Simulation summary

- BaGa2SiSe6 (P1), neutral Si-on-Se antisite (site 4 of 6), 30-atom cell: r2SCAN calculated largest gap near EF 1.026 eV, calculated electronic gap between occupied and empty levels 1.026 eV; vs experimental value: undoped BaGa2SiSe6 (alloy, R3): band gap = 2.88 eV
- Mg2VO3 (Immm), neutral vanadium monovacancy (v_V), simulation box of 48 atoms: B3PW91 calculated largest gap near EF 2.393 eV, calculated electronic gap between occupied and empty levels 0.322 eV, total magnetization of the cell 1.004 Bohr magnetons, maximum local spin moment 2.572 Bohr magnetons
- Li2TeI6, ultrathin sheet: HISS calculated largest gap near EF 3.046 eV, calculated electronic gap between occupied and empty levels 3.046 eV
- B1 ScN: r2SCAN+D3(BJ)-ATM calculated largest gap near EF 0.316 eV, calculated electronic gap between occupied and empty levels 0.316 eV; vs experimental value: band gap = 1.2 eV (rock salt, ARPES)
- In2GaAl3As6 (P1), germanium-on-gallium substitution (Ge_Ga), on 1 of 4 sublattice sites: HSE06 calculated largest gap near EF 1.061 eV, calculated electronic gap between occupied and empty levels 0.000 eV
- KClF2 (R-3m): PBEsol calculated largest gap near EF 3.189 eV, calculated electronic gap between occupied and empty levels 3.189 eV
- Ag2GeS3 (Cmc21), In substituting for Ge, 1 in 6: LAK calculated largest gap near EF 1.210 eV, calculated electronic gap between occupied and empty levels 0.000 eV; vs experimental value: undoped Ag2GeS3 (Cmc21): band gap = 2.04 eV (powder, UV-vis diffuse reflectance)
- Zn6S5Te (R3), chlorine-on-sulfur substitution (Cl_S) (site 3 of 3), on 1 of 20 sublattice sites: r2SCAN+D3(BJ)-ATM calculated largest gap near EF 2.261 eV, calculated electronic gap between occupied and empty levels 0.000 eV
- Ag2BiO3 (Pnn2), bromine-on-oxygen substitution (Br_O) (site 1 of 3), on 1 of 12 sublattice sites: PBEsol calculated largest gap near EF 1.047 eV, calculated electronic gap between occupied and empty levels 0.000 eV; vs experimental value: undoped Ag2BiO3 (orthorhombic Pnn2): band gap = 1.25 eV (ceramic, spectroscopic ellipsometry)
- LiVN2 (I-42d), zinc-on-lithium substitution (Zn_Li), on 1 of 8 sublattice sites: HSE06 calculated largest gap near EF 2.120 eV, calculated electronic gap between occupied and empty levels 0.000 eV
- NaAg2PS4 (I-42m), neutral silver on the phosphorus site (Ag_P), simulation box of 32 atoms: r2SCAN calculated largest gap near EF 1.363 eV, calculated electronic gap between occupied and empty levels 0.000 eV
- Ge7C (Imm2), antimony-on-germanium substitution (Sb_Ge) (site 5 of 7), on 1 of 28 sublattice sites: HSE06 calculated largest gap near EF 0.218 eV, calculated electronic gap between occupied and empty levels 0.000 eV